First-principles data

Formula	Space group	Method	Result	experimental value
YCo2B5C	Imm2, orthorhombic	DFT-PBE	formation energy -0.3 eV/atom	-
RbClO4	Cmcm	DFT-r2SCAN	atomic volume 17 Å^3/atom	RbClO4 (Pnma): volume = 16.82 Å³/atom (diffraction)
lithium magnesium nickel oxide (Li2MgNi4O8)	C2/m, monoclinic	DFT-r2SCAN	calculated density 5.05 g/cm3; cohesive energy per atom 4.61 eV/atom; DOS(EF) 0.086 per eV per atom	-
lithium beryllium carbide (Li2BeC)	P4/nmm, tetragonal	DFT-r2SCAN	calculated density 1.96 g/cm3; cohesive energy per atom 3.46 eV/atom	-
Li5MoAs3	P-1	DFT-r2SCAN	formation energy -0.6 eV/atom	-
CaFeTc2O6	P42/nmc	r²SCAN linear response	paramagnetic Curie temperature θp from linear-response theory -547 K	-
yttrium copper germanide (YCuGe)	P63/mmc, hexagonal	DFT-r2SCAN	atomic volume 19 Å^3/atom	-
cesium niobium oxide (CsNb2O4)	Pmm2, orthorhombic	DFT-PBEsol	atomic volume 16 Å^3/atom	-
MgNbRh2	Fm-3m	DFT-r2SCAN	atomic volume 15 Å^3/atom	-
potassium tantalum fluoride (KTaF6)	P63/mmc, hexagonal	DFT-r2SCAN	atomic volume 23 Å^3/atom	-
RbTaSe3	P63mc	HSEsol	magnetization M 0.0 μ_B/atom	-
lithium chromium carbide (LiCrC)	F-43m, cubic	DFT-PBE	calculated density 4.24 g/cm3; energy above the lowest-energy combination of other phases 290 meV atom⁻¹; cohesive energy per atom 4.31 eV/atom; DOS(EF) 0.43 per eV per atom	-